Calculated properties

Ti<sub>3</sub>Si<sub>3</sub>N<sub>8</sub> in #174 was studied in HSE03, where its calculated energy gap equals 2.85 eV. Measurements on SrO (Fm-3m) at ambient pressure find a band gap of 5.8 eV. rock-salt SrO in Fm-3m (at 20 GPa) was studied in r2SCAN, where its calculated energy gap equals 3.58 eV. TaMo3S5Se3 in P3m1 (+3% biaxial strain in the (0001) plane, other dimensions held) was studied in r2SCAN+rVV10, where its calculated energy gap equals 0.00 eV. Experiment gives unstrained PbF2 (CaF2 type, Fm-3m) a band gap of 5.0 eV (approximate). Within GW (G₀W₀@PBE), beta-PbF<sub>2</sub> (+3% (111) biaxial strain) is found to have a calculated energy gap of 6.18 eV. Experiment gives Ba0.5Sr0.5TiO3 (alloy, Pm-3m) an optical gap of 3.96 eV (film). Within GW (G₀W₀@PBE), Ti<sub>2</sub>SrBaO<sub>6</sub> in #160 (+2% (0001) biaxial strain, out-of-plane dimension fixed) is found to have a calculated energy gap of 3.85 eV. As measured, BaF2 (Fm-3m) has a band gap of 10.5 eV. Within HSE06, cubic BaF2 in Fm-3m is found to have a calculated energy gap of 8.53 eV. As measured, unstrained Ga2S3 (Cc) has a band gap of 2.8 eV. Within PBE, Ga<sub>2</sub>S<sub>3</sub> in #167 (+3.6% (0001) biaxial strain, out-of-plane dimension fixed) is found to have a calculated energy gap of 0.00 eV. Within HSE06@PBE, ZnSiO<sub>3</sub> in #155 (+2% (0001) biaxial strain, out-of-plane dimension fixed) is found to have a calculated energy gap of 4.83 eV. Al<sub>4</sub>TeSe<sub>2</sub>S in #156 (+1.5% (0001) biaxial strain, out-of-plane dimension fixed) was studied in PBE0, where its calculated energy gap equals 2.30 eV. Ni<sub>2</sub>Pd in #71 (+2% (010) biaxial strain, out-of-plane dimension fixed) was studied in PBEsol, where its calculated energy gap equals 0.00 eV. Mg2CdSn5Se8 in Pm was studied in HSE06@PBE, where its calculated energy gap equals 1.14 eV. Within PBE, Sn<sub>6</sub>Cu<sub>2</sub>Pd<sub>3</sub>Co in #164 (-3% uniaxial strain parallel to [0001]) is found to have a calculated energy gap of 0.00 eV. Pb<sub>4</sub>C<sub>3</sub>Ge in #38 (-2% (010) biaxial strain) was studied in PBEsol, where its calculated energy gap equals 0.00 eV. Within LAK, Al2AsP in F-43m is found to have a calculated energy gap of 2.15 eV. In the lab, CdI2 (P-3m1) shows a band gap of 3.48 eV (an indirect gap, at 77 K, by optical absorption, on a single crystal). Within rVV10, 2H-CdI<sub>2</sub> is found to have a calculated energy gap of 2.01 eV. SiSbCl in #156 was studied in r2SCAN+rVV10, where its calculated energy gap equals 0.00 eV. Within PBE0@PBE, ZrHf<sub>3</sub>O<sub>8</sub> in #115 (-2.4% (001) biaxial strain) is found to have a calculated energy gap of 7.19 eV. Within PBE+D3(BJ), ZnCl<sub>2</sub> in #72 is found to have a calculated energy gap of 4.13 eV. Within GW (G₀W₀@LDA), Al<sub>2</sub>InSb<sub>3</sub> in #156 is found to have a calculated energy gap of 1.04 eV. Within LAK, AlSbP<sub>2</sub>Br<sub>2</sub> in #10 (under 4 GPa) is found to have a calculated energy gap of 0.00 eV. ZnMg<sub>5</sub>Se<sub>6</sub> in #123 was studied in PBE+D3, where its calculated energy gap equals 0.75 eV. Within PBE, AuNaCs<sub>2</sub>Cl<sub>6</sub> in #139 is found to have a calculated energy gap of 0.96 eV. A 2D slab of TiF<sub>3</sub> (-1% equibiaxial in-plane strain) was studied in HSEsol, where its calculated energy gap equals 2.81 eV. MoWO<sub>6</sub> in #11 (+3% (001) biaxial strain, out-of-plane dimension fixed) was studied in LDA, where its calculated energy gap equals 0.00 eV.